Simulation summary

We ran HSE06@PBE on Ge2As2Te5 in P-3m1 (+1.6% biaxial strain in the (0001) plane, other dimensions held) and found that its calculated smallest direct gap is 0.623 eV.
We ran DFT-LDA on ordered Ge0.875Si0.125 in Pmm2 (under biaxial strain of +1.5% in the (100) plane) and found that its lowest optical phonon frequency at Γ (imaginary shown as negative) is 78.28 1/cm.
When MgPb3O4 in I4mm (under biaxial strain of +2.25% in the (001) plane) is calculated with rev-vdW-DF2, the lattice parameter along the a axis is 5.821 Å, the volumetric mass density is 7.558 g/cm³, the avg. NN distance rNN is 2.158 Å, the shortest Pb–neighbor distance in the first coordination shell is 2.363 Å, the maximum first-shell Pb–neighbour separation r_max is 2.374 Å and the lattice strain perpendicular to the (001) planes is -4.262 %.
When zinc tin trioxide (ZnSnO3) in C2/m is calculated with GGA-PBE, the calculated band-gap energy is 0.74 eV. Experimentally, ZnSnO3 (R-3) has a band gap of 3.7 eV (powder, optical absorption).
When HfTi3Si4 in Pmmm (-1% biaxial strain in the (010) plane) is calculated with GGA-PBEsol, the calculated band-gap energy is 0.00 eV.
When rutile hafnium dioxide (under biaxial strain of +1% in the (001) plane) is calculated with GGA-PBE, the lowest optical phonon frequency at Γ (imaginary shown as negative) is 94.38 1/cm and the mean electronic dielectric constant ε∞ is 4.633. Experimentally, unstrained HfO2 (phase not stated) has an electronic permittivity of 4 (from refractive index squared).
When Ge2N2O in Cmc21 (-1% biaxial strain in the (100) plane) is calculated with GGA-PBE, the volume is 14.0 A^3/atom. Experimentally, unstrained Ge2N2O (Cmc21) has a volume of 13.68 Å³/atom (diffraction).
When SrCaTa2O6 in I-42m (-1.5% biaxial strain in the (110) plane) is calculated with MACE-MPA-0 (machine-learned potential), the strain energy per atom is 7.583 meV atom⁻¹ and the ⟨σ∥⟩ (tension positive) is -6.377 GPa.
We ran DFT-LDA on CaHfNi2C2 in P-4m2 and found that its elastic stiffness coefficient c33 is 214.0 GPa and its elastic stiffness coefficient c44 is 34.37 GPa.
We ran GGA-PBEsol on half-Heusler MgAuSn (under uniaxial strain of +1.2% in the [110] direction) and found that its volume is 22.1 A^3/atom. In experiments on unstrained MgAuSn (F-43m), the volume is 21.95 Å³/atom (diffraction).
We ran GGA-PBEsol on KH2PO3S in Cm and found that its effective mass of electrons is 0.45 m_e.
We ran PBE0 on Hf2ZrGeO8 in Cm (constrained to the Hf2TiGeO8 lattice) and found that its calculated smallest direct gap is 6.784 eV.